CdPdF6 (R-3): calculated and measured properties

### Volume
| source | value | notes |
|---|---|---|
| r2SCAN+rVV10 | 13.02 Å³/atom | calculated |
| optB88-vdW | 13.42 Å³/atom | calculated |
| LDA | 12.54 Å³/atom | calculated |
| PBEsol | 13.62 Å³/atom | calculated |
| PET-OMAD-S (machine-learned potential) | 13.7 Å³/atom | calculated |
| r2SCAN | 13.51 Å³/atom | calculated |
| PBE | 14.86 Å³/atom | calculated |
| lab | 13.40 Å³/atom | diffraction |

### Lattice constant a
| source | value | notes |
|---|---|---|
| PBEsol | 5.111 Å | calculated |
| r2SCAN | 5.087 Å | calculated |
| lab | 5.08 Å | LiSbF6 type |

### Density
| source | value | notes |
|---|---|---|
| r2SCAN | 5.114 g/cm³ | calculated |
| PBEsol | 5.072 g/cm³ | calculated |
| r2SCAN+rVV10 | 5.3 g/cm³ | calculated |
| lab | 5.16 g/cm³ | LiSbF6 type, X-ray |
| lab | 5.07 g/cm³ | LiSbF6 type, direct density measurement |